According to PET-MAD-S 1.6 (machine-learned potential), Y substituting for Ca in Ca2ScRh7P3 (I-4m2) (1 in 4) has a substitution energy of -1.11 eV.
At the DFT-HSE06 level, the (010) facet of GeSiO4 (Cmmm) (9.2 Å film) shows a calculated band gap E_g of 4.10 eV.
At the DFT-HSE06 level, HfTa5C6 (P4/mmm) shows a density of electronic states g(E) within roughly 0.4 eV on either side of the Fermi level of 0.242 states/eV per atom.
According to DFT-PBEsol, the (010) surface of PtAg3 (C2/m) (8.5 Å film) has a workfunction of 4.62 eV.
At the vdW-DF-cx level, Ru3CoAl4 (I4/mmm) shows a density of electronic states g(E) within roughly 0.2 eV on either side of the Fermi level of 0.669 states/eV per atom.
At the N12 level, a neutral B interstitial in Sc2HfIr2 (P-3m1) (45-atom cell, from the pure elements) (remark: doubtful: it includes the strain energy of another functional's geometry) shows an E_f of 0.23 eV.
At the rev-vdW-DF2 level, In2SeS4 (C2/m) shows an enthalpy of formation of -0.39 eV/atom.
According to DFT-HSE06, PbIrNb (F-43m) has a lattice parameter a of 6.257 Å, a ρ of 13.35 g/cm³, an average nearest-neighbour interatomic distance of 2.709 Å and an avg. distance from Ir to its 8 NNs of 2.709 Å.
Experiment gives SnPbS3 (Pnma) a = 8.738, b = 3.792, c = 14.052 Å (diffraction, on the paper's own axes). At the r2SCAN+rVV10 level, suredaite (SnPbS3) shows a lattice parameter a of 8.777 Å, a lattice parameter b of 3.812 Å and a lattice constant c of 14.06 Å.
According to DFT (LDA), the (101) facet of Pb2AlZr5 (I4/mcm) (12.3 Å film) has a density of electronic states g(E) within roughly 0.2 eV on either side of the Fermi level of 1.080 states/eV per atom.
At the vdW-DF3-opt1 level, a substitutional Cl impurity at the Se site in Hg3SSe2 (Cmc21) (25% Cl) shows a calculated E_LUMO − E_HOMO of 0.000 eV.
At the BEEF-vdW level, FeCo2Ge (Fm-3m) shows a density of electronic states g(E) within roughly 0.4 eV on either side of the Fermi level of 1.105 states/eV per atom, a degree of spin polarisation around E_F of -69.33 %, a largest single-site spin moment (m_max) of 2.782 Bohr magnetons, a magnetocrystalline anisotropy energy E_MCA (positive favors an easy axis) of 0.000 meV per atom, a MCA energy density (+ easy axis, − easy plane) of 0.000 MJ/m³ and an orbital moment m_orb of the most strongly magnetic element of 0.072 Bohr magnetons.
At the optB86b-vdW level, a substitutional Te impurity at the W site in scheelite-type strontium tungstate (1 in 10) (remark: doubtful: it includes the strain energy of another functional's geometry) shows a substitution energy of 5.35 eV.
According to DFT-r2SCAN, the (010) facet of Al2Si2O7 (C2/m) (12.2 Å film) has a calculated band gap E_g of 5.19 eV.
At the r2SCAN+SOC level, La2Zn5Al3 (C222) shows a density of electronic states g(E) within roughly 0.4 eV on either side of the Fermi level of 0.400 states/eV per atom.
According to DFT-PBEsol, Zr3Te2Se (Cmcm) has a V/N of 21.9 Å^3/atom.
According to WC, GaCuPdLa (R3m) (remark: doubtful: it includes the strain energy of another functional's geometry) has an enthalpy of formation of -0.56 eV/atom.
At the DFT-HSE06 level, a substitutional As impurity at the Se site (site 3 of 3) in antimony triselenide (Sb2Se3) (P21/m) (1 in 24) shows a calculated E_LUMO − E_HOMO of 0.000 eV.
According to DFT-PBEsol, a substitutional In impurity at the Cd site (site 2 of 2) in Hg4Cd2MgTe7 (P1) (1 in 4) (remark: doubtful) has a substitution energy of 0.57 eV.
According to r2SCAN+D3(BJ), the (001) facet of Nb2Cu3O8 (P-1) (11.5 Å film) (remark: not the ground state) has a largest single-site spin moment (m_max) of 0.681 Bohr magnetons.
At the DFT (LDA) level, a neutral Al interstitial in Ni6AlTe2 (Cm) (36-atom cell, from the pure elements) (remark: doubtful: it includes the strain energy of another functional's geometry) shows an E_f of -0.13 eV.
At the DFT-HSE06 level, Cu5Pd6Ge (Cmmm) shows a density of electronic states g(E) within roughly 0.4 eV on either side of the Fermi level of 0.181 states/eV per atom.
According to DFT-r2SCAN, Sb substituting for Te (site 3 of 4) in CdHg5S2Te4 (P3m1) (1 in 12) has a lattice parameter a of 4.481 Å, a lattice constant c of 22.15 Å, an average bond length at the dopant site (4 nearest neighbors) of 2.726 Å and a change in average atomic volume of -0.437 %.
According to DFT-PBEsol, GaAlMgSe2Te2 (C2) has a direction-averaged hole mass m_h (harmonic mean) of 0.309 m0, a Voigt–Reuss–Hill shear modulus of 16.93 GPa, a modulus of elasticity (Hill average) of 43.30 GPa, a highest Gamma-point phonon wavenumber of the calculated cell of 340.2 cm⁻¹, a mixing energy relative to MgGa2Se2Te2 and MgAl2Se2Te2 in the C2 structure of 1.550 meV per atom and a Poisson's ratio (Voigt–Reuss–Hill average) of 0.279.